Compound  Space group  System  Theory  Remark  Result  measured
LiGaTe₂  P-4m2, #115  -  optB88-vdW  -  cell volume per atom 29.9 Å^3/atom  -
bcc Nb  -  (110)-oriented surface, 11.7 Å thick film  DFT-PBEsol  -  work function φ 4.25 eV  work function = 4.63 eV ((110) face)
TlBiSe₂  R-3m, #166  cobalt at the thallium position (Co_Tl), 1 in every 7, with +2% equibiaxial strain parallel to (0001) in the ordered crystal's frame  DFT-HSE06  doubtful: the step to a band edge, which was taken from another method's bands, may not hold here  theoretical width of the largest electronic gap close to EF 0.313 eV; theoretical ε(lowest unoccupied) − ε(highest occupied) 0.313 eV  -
TiMo3C2N2  P-3m1  -  PET-OMAD-S (machine-learned potential)  -  formation energy per atom -0.55 eV per atom  -
Sn₃Ge₃Si₂  Fmm2, #42  -  DFT-PBEsol  -  calculated density 4.990 g cm⁻³; avg. NN distance rNN 2.504 Å; a-axis length 8.393 Å; unit-cell parameter b 8.416 Å; lattice parameter c 11.88 Å; mean bond length at the Ge site for 4-fold coordination 2.544 Å  -
AlCl₃  C2/m, #12  2D sheet, 2 ML  r2SCAN+D3(BJ)  -  mh* (harmonic average over directions) 1.827 m₀  -
NaBiS₂  R-3m, #166  (11-20)-oriented surface, 4.1 Å thick film  HSE06@PBE  -  ionization energy 5.48 eV  -
HfTiO₄  I-4m2, #119  (100)-oriented surface, 3.9 Å thick film  DFT-PBE  -  CBM depth below vacuum 3.37 eV  -